crystal & symmetry & case & theory & remark & result & expt. \\
\hline
Si$_{3}$C$_{5}$ & P$\bar{4}$3m & -2.25% biaxial strain parallel to (001) & WC & - & wavenumber of the lowest-lying optical phonon at the Brillouin zone centre (negative if imaginary) 376.4 cm-1 & - \\
InAl$_{3}$N$_{4}$ & Cm & - & B3LYP & - & computed E$_{g}$ 4.01 eV & - \\
Hf$_{5}$TaC$_{4}$ & P$\bar{3}$m1 & - & MACE-MPA-0 (machine-learned potential) & - & second-order elastic constant C$_{11}$ 376.6 GPa; second-order elastic constant C$_{12}$ 107.6 GPa; second-order elastic constant C$_{13}$ 64.71 GPa; second-order elastic constant C$_{33}$ 268.2 GPa; second-order elastic constant C$_{44}$ -78.15 GPa & - \\
SiSn & P6$_{3}$/mmc & - & HSE06@PBE & - & computed smallest valence-to-conduction band gap at the same k-point 0.816 eV & - \\
β-Sn3N4 & P63/m & - & PBEsol & - & atomic volume 16.5 Å3/atom & - \\
TiAgGa$_{2}$ & P4/mmm & - & PBEsol & - & ρλ perpendicular to the c-axis 17.32 10⁻¹⁶ Ω m²; ρ$_{0}$ × λ (∥ c) 9.784 10⁻¹⁶ Ω m² & - \\
moissanite-6H (carborundum) & - & - & PBE+D3(BJ) & - & atomic volume 10.3 Å3/atom & volume = 10.36 Å³/atom (6-layer polytype, diffraction) \\
Pt3SeS5 & - & sheet, +0.75% biaxial strain in its plane & PBE & doubtful & ionisation energy 6.33 eV & - \\
Na$_{3}$CaYSe$_{4}$ & P$\bar{4}$3m & - & PBE & without LO-TO splitting & highest phonon wavenumber at q = 0 (without LO–TO splitting) 257 cm-1 & - \\
Hf$_{3}$ZrO$_{8}$ & P$\bar{4}$m2 & +1.5% biaxial strain in (100), no Poisson relaxation & PBE0@PBE & - & computed E$_{g}$ 7.08 eV & - \\
Ba2SrTi3O9 & Pmm2 & -2.4% uniaxial strain along [001] & rigid-ion Morse (force field) & doubtful & atomic volume 12.5 Å3/atom & - \\
GeSiC$_{2}$ & R3m & - & PBEsol & - & computed smallest valence-to-conduction band gap at the same k-point 1.902 eV & - \\
In2Al2N3P & Pmm2 & +2.25% biaxial strain in the (001) plane & PBEsol & - & atomic volume 15.0 Å3/atom & - \\
TiTa5Ru6 & P2/m & - & r²SCAN & - & formation energy per atom -0.48 eV atom⁻¹ & - \\
GaBS$_{2}$ & P$\bar{6}$m2 & +2.4% biaxial strain parallel to (0001) & LDA & - & computed smallest valence-to-conduction band gap at the same k-point 1.938 eV & - \\
CoMnVS$_{4}$ & Imma & - & PBE & - & D(E) averaged from about 0.4 eV below to about 0.4 eV above E$_{F}$ 0.543 states/eV per atom; spin polarization near the Fermi level 29.67 %; maximum local spin moment 3.755 Bohr magnetons & - \\
HfSi$_{5}$N$_{8}$ & Pm & - & PBE & - & atomic volume 11.6 Å3/atom & - \\
MoGeSi & I4mm & -3% biaxial strain parallel to (001) & PBEsol & - & atomic volume 13.4 Å3/atom & - \\
indium(II) sulfide & I4/mcm & uniaxial strain ∥ [110]: +1.5% & PBEsol & - & strain energy E$_{s}$ 0.523 meV per atom; σ$_{uniaxial}$ (tensile > 0) 0.494 GPa & - \\
YSc2InN4 & R-3m & -3.6% uniaxial strain along [0001] & PBEsol & without LO-TO splitting & highest phonon wavenumber at q = 0 (without LO–TO splitting) 617 cm-1 & - \\
RbN2 & I4/mmm & - & PET-OMat-S (machine-learned potential) & without LO-TO splitting & highest phonon wavenumber at q = 0 (without LO–TO splitting) 1944 cm-1 & - \\
In2AlGaO6 & R3 & -1% biaxial strain in the (0001) plane & PBE+D3 & - & effective mass of electrons 0.22 m_e & - \\
Sn$_{2}$CSi & P3m1 & uniaxial strain ∥ [0001]: +2.4% & PBE & - & atomic volume 22.1 Å3/atom & - \\
chalcopyrite AISe & I$\bar{4}$2d & - & MACE-MPA-0 (machine-learned potential) & - & atomic volume 29.1 Å3/atom & volume = 27.27 Å³/atom (diffraction) \\